First-principles data

Li4PdPt2O8 (space group C2/m) / G0W0 from r2SCAN (with r2SCAN's spin-orbit coupling added) / calculated least direct gap by G0W0 with spin-orbit coupling: 2.12 eV / calculated excess of the least direct gap over the band gap by G0W0 with spin-orbit coupling: 0.00 eV
Hg3Ni2Se2F6 (space group P-3m1) / DFT (r2SCAN) / volume: 18 Å³ per atom
LiZnIn2P3 (space group I-4m2) / Pollmann-Büttner model on r2SCAN, with the ions' screening / binding energy of the direct exciton with the ions' screening: 0.0051 eV / radius of the direct exciton with the ions' screening: 100.6 Å
SnNi₂Tm (space group No. 194) / DFT (r2SCAN) / volume: 17 Å³ per atom
Rb2TeO3 (space group C2/m) / DFT (r2SCAN) / net moment: 0.0 μB per atom
RuTaSi (space group No. 62) / DFT-PBE / net moment: 0.0 μB per atom
CdCs₂Te₂ (space group No. 36) / DFT-PBE / energy of formation: -0.8 eV per atom
alpha-NaAlO2 (space group R-3m) / DFT-PBE / energy of formation: -2.5 eV per atom [observed: NaAlO2 (Pna21): formation enthalpy -1133 kJ/mol (298 K)]
NbI4Cl (space group I4) / r2SCAN+rVV10 / volume: 38 Å³ per atom
SrI₂O₆ (space group No. 147) / r2SCAN+rVV10 / volume: 16 Å³ per atom [observed: SrI2O6 (P-1): volume 16.06 Å³/atom (296 K, diffraction)]
Ba3Lu4O9 (space group R32) / DFT (r2SCAN) / density: 7.99 g/cm³ / energy above competing phases: 9 meV/atom / cohesive energy: 6.50 eV/atom
Au₃CsO₂ (space group No. 164) / DFT (r2SCAN) / density: 8.00 g/cm³ / energy above competing phases: 139 meV/atom / cohesive energy: 3.23 eV/atom
HgRb₂Te₂ (space group No. 72) / r2SCAN+rVV10 / electron mass in the lightest direction: 0.71 mₑ / electron mass in the heaviest direction: 1.84 mₑ / density-of-states mass of the electrons: 1.18 mₑ / electrons' distance to the next band at their edge: 0.90 eV / electrons' least distance to the next band, among the states near their edge: 0.70 eV / hole mass in the lightest direction: 0.97 mₑ
Fe₂CuNa₂O₆ (space group No. 149) / DFT (r2SCAN) / density: 4.33 g/cm³ / cohesive energy: 4.36 eV/atom
Ta₂SrCs₂O₇ (space group No. 65) / r2SCAN+rVV10 / energy of formation: -3.0 eV per atom
YPO4·H2O (space group P32) / r2SCAN+rVV10 / net moment: 0.0 μB per atom